LaZnCu4 (F-43m, no. 216)
functional: vdW-DF3-opt1
average volume per atom: 15.3 Å³ per atom

AgB (I4/mmm, no. 139)
functional: BLYP
near-Fermi-level density of states (DOS, window half-width ≈ 0.2 eV): 0.319 states/eV per atom
⟨vF⟩: 7.672 10⁵ m/s

BaAlGaPo4 (I222)
functional: PET-MAD-S 1.6 (machine-learned potential)
transverse wave speed cT in a polycrystalline solid: 1.421 km/s
Debye temperature from elastic wave velocities: 139.3 K

Mg4ZrAg (P4/mmm)
functional: PBEsol
near-Fermi-level density of states (DOS, window half-width ≈ 0.2 eV): 0.527 states/eV per atom
modulus of rigidity (Hill average): 34.35 GPa
polycrystalline Young's modulus (Hill): 85.61 GPa
elastic stiffness c11: 89.78 GPa
elastic stiffness c12: 45.17 GPa
elastic stiffness c13: 44.43 GPa

BaSnSeTe (Pmm2)
functional: HSEsol
calculated energy gap: 0.77 eV

Sn3Si5Ge8 (R3m, no. 160)
functional: r2SCAN
lowest ω_opt(Γ) (< 0 if imaginary): 32.42 cm^-1
direction-averaged lattice contribution to the thermal conductivity at 300 K: 27.96 W/m·K
phonon thermal conductivity κph in the plane normal to c at 300 K: 33.57 W/m·K
phonon thermal conductivity along the c-axis at 300 K: 16.75 W/m·K
mean κ_lat of the monoisotopic crystal at T = 300 K: 32.85 W/m·K

CdO (Cmc21)
functional: r2SCAN
bulk elastic modulus: 102 GPa
expt.: CdO (Fm-3m): bulk modulus 150 GPa (powder, high-pressure X-ray diffraction)

LaIrZn (P-6m2, no. 187)
functional: TM
near-Fermi-level density of states (DOS, window half-width ≈ 0.2 eV): 0.482 states/eV per atom
⟨vF⟩: 4.192 10⁵ m/s

CaAgCuSi2 (I-4m2)
functional: LDA
elastic stiffness c33: 189.6 GPa
elastic stiffness c44: 56.94 GPa
νH: 0.283
polycrystalline longitudinal sound velocity: 5.670 km/s
transverse wave speed cT in a polycrystalline solid: 3.121 km/s
Debye temperature from elastic wave velocities: 404.6 K

Ti3Zn (P63/mmc)
functional: HSE06
lowest ω_opt(Γ) (< 0 if imaginary): -79.65 cm^-1

Sr3Bi2 (P-3m1, no. 164)
functional: PBEsol
remark: without LO-TO splitting
ω_max(Γ): 119 cm^-1

Ca3ZnAl3In2 (P-62m)
functional: SevenNet-0 (machine-learned potential)
elastic stiffness c44: 22.45 GPa
νH: 0.320
polycrystalline longitudinal sound velocity: 4.278 km/s
transverse wave speed cT in a polycrystalline solid: 2.199 km/s
Debye temperature from elastic wave velocities: 255.8 K

PdPbF6 (R-3, no. 148), (0001) plane strained biaxially by +2%
functional: optB88-vdW
calculated energy gap: 1.62 eV

Ba2BiSbO2Te3 (Cm, no. 8)
functional: MACE-MPA-0 (machine-learned potential)
average volume per atom: 30.9 Å³ per atom

V2InN (R-3m)
functional: r2SCAN
electron-phonon resistivity at 300 K: 46.6 μΩ cm

CoNiCuAl3 (P3m1, no. 156)
functional: MS-PBEl
near-Fermi-level density of states (DOS, window half-width ≈ 0.2 eV): 0.411 states/eV per atom